DFT results

Formula & Symmetry & Case & experiment & Method & Cell volume per atom [A^3/atom] \\
\hline
barium silver silicide (BaAg2Si2) & I4/mmm & nonmagnetic calculation & - & r2SCAN & 21.8 \\
strontium nickel cobalt oxide (Sr3NiCoO5) & C2/c & - & - & r2SCAN+U & 13.9 \\
manganese iron germanide (MnFe3Ge2) & P-3m1 & - & - & r2SCAN+rVV10 & 12.2 \\
Cs2P4O11 & C2 & - & - & r2SCAN & 18.1 \\
chromium vanadium chloride (CrV2Cl6) & Pc & - & - & r2SCAN+U+rVV10 & 21.6 \\
manganese rhodium oxide (MnRhO3) & R-3 & - & - & r2SCAN+rVV10 & 10.3 \\
lutetium vanadium antimonide (Lu6VSb2) & Cmcm & - & - & r2SCAN & 25.5 \\
Li2MgCdAs2 & P-4m2 & - & - & r2SCAN & 20.0 \\
RbLiSb2O6 & P63/mcm & - & - & r2SCAN+rVV10 & 15.7 \\
GaTeCl & P3m1 & - & GaTeCl (Pnnm): volume = 28.80 Å³/atom (diffraction) & r2SCAN+D4 & 30.9 \\
lithium nickel arsenide (Li7Ni2As3) & P3m1 & - & - & r2SCAN & 12.6 \\
TiMnBN & Cmcm & - & - & r2SCAN & 8.9 \\
RhO(OH) & Pmn21 & - & - & r2SCAN+rVV10 & 8.2 \\
ThAl2C & P63/mmc & - & - & PBE & 19.3 \\
copper mercury hafnium telluride (Cu2HgHfTe4) & P-42m & - & - & HSEsol & 28.9 \\
NbSe2Cl2 & P-1 & - & volume = 23.68 Å³/atom (diffraction) & PBE & 27.9 \\
titanium vanadium oxide (TiV2O7) & P21/m & - & - & r2SCAN+U & 11.7 \\
lithium zirconium nitride (Li7ZrN2) & P-3m1 & - & - & r2SCAN & 16.4 \\
RbCrCl3 & C2/c & - & - & PBE & 28.4 \\
BaNiOF2 & P4/mmm & - & - & r2SCAN+U & 13.5 \\
FeGeF6 & P-1 & - & - & r2SCAN+U & 12.2 \\
hexagonal NbSi2 & - & - & volume = 14.60 Å³/atom (diffraction) & PBE & 14.7 \\
CsLiHg2Br6 & P-1 & - & - & r2SCAN+rVV10 & 30.2 \\
lithium calcium arsenide (Li2CaAs2) & I4/mmm & - & - & HSEsol & 18.6 \\